Simulation summary

F18 Nb3 Ni1 in P-1, #2
functional: hybrid DFT (HSE06)
calculated band gap: 3.30 eV

Al1 O3 Ti6 in R-3m, #166
functional: DFT (r2SCAN)
calculated band gap: 0.00 eV

As2 Cu3 La1 in P-3m1, #164
functional: hybrid DFT (HSE06)
calculated band gap: 0.00 eV

CuZn2AlS4 in I-42m
functional: hybrid DFT (HSE06)
calculated band gap: 3.02 eV

TlTaO4 in P2/c
functional: hybrid DFT (HSE06)
calculated band gap: 3.75 eV

O5 Pb2 U1 in C2/c, #15
functional: HSE06+D3
calculated band gap: 3.22 eV

cubic rubidium magnesium trichloride
functional: evGW0
calculated band gap: 8.23 eV

Cd3 O9 Pb1 Si2 in P2₁/c, #14
functional: DFT (r2SCAN)
calculated band gap: 1.36 eV

Ca1 O6 Pd1 Sn2 in Cmmm, #65
functional: r2SCAN+rVV10
calculated band gap: 0.80 eV

RuSi15C16 in P3m1
functional: r2SCANh
calculated band gap: 1.52 eV

Ca1 O12 Pb2 Te2 Zn1 in P-3, #147
functional: hybrid DFT (HSE06)
calculated band gap: 2.76 eV

Ba1 La1 N1 O5 Ti2 in Pmc2₁, #26
functional: hybrid DFT (HSE06)
calculated band gap: 2.53 eV

As1 Co3 Mn2 in P6₃/mmc, #194
functional: DFT (r2SCAN)
calculated band gap: 0.00 eV

Ba2 H3 Lu1 Mg1 O3 in R3m, #160
functional: HSEsol
calculated band gap: 4.03 eV

Gd6WO12 in R-3
functional: DFT (r2SCAN)
calculated band gap: 3.28 eV

Mg1 O7 Zn6 in R3, #146
functional: hybrid DFT (HSE06)
calculated band gap: 2.74 eV

CaGa2O4 in Pna21
functional: G0W0 with spin-orbit coupling
calculated band gap: 5.71 eV

TiAs2O7 in C2/c
functional: DFT (r2SCAN)
calculated band gap: 3.28 eV

Er1 Pd1 Sb1 in F-43m, #216
functional: DFT (r2SCAN)
remark: 4f levels left out
calculated band gap: 0.28 eV
experiment: band gap 0.28 eV (polycrystal, Arrhenius slope of high-temperature resistivity)

Li1 N3 Na2 Sn3 in P31m, #157
functional: hybrid DFT (HSE06)
calculated band gap: 1.80 eV

scheelite-type lutetium vanadate in I4₁/a, #88
functional: hybrid DFT (HSE06)
calculated band gap: 4.19 eV
experiment: LuVO4 (I41/amd): band gap 3.87 eV (luminescence excitation spectra)

Au1 Bi4 O28 Rh1 Sn6 Y4 in P2, #3
functional: r2SCANh
calculated band gap: 1.44 eV

Bi2 O7 Sr2 in Fd-3m, #227
functional: hybrid DFT (HSE06)
calculated band gap: 0.00 eV

mercury(II) tungstate in C2/c, #15
functional: hybrid DFT (HSE06)
calculated band gap: 3.66 eV

Li1 Rb3 Si4 in P2₁3, #198
functional: hybrid DFT (HSE06)
calculated band gap: 2.08 eV

Cs2F in P63/mmc
functional: r2SCAN+rVV10
calculated band gap: 0.00 eV

PbAl12O19 in P63/mmc
functional: hybrid DFT (HSE06)
calculated band gap: 5.78 eV

F30 Ge1 Hf1 Mg4 Sn4 in P-1, #2
functional: hybrid DFT (HSE06)
calculated band gap: 4.75 eV

Be2InSi2N5 in C2
functional: DFT (r2SCAN)
calculated band gap: 3.97 eV

Li2 O2 Zr5 in R3m, #160
functional: DFT (r2SCAN)
calculated band gap: 0.00 eV

wurtzite-derived Zn₃MoN₄
functional: hybrid DFT (HSE06)
calculated band gap: 3.29 eV

Au4 Ba1 O8 Sr1 in I-4, #82
functional: hybrid DFT (HSE06)
calculated band gap: 3.14 eV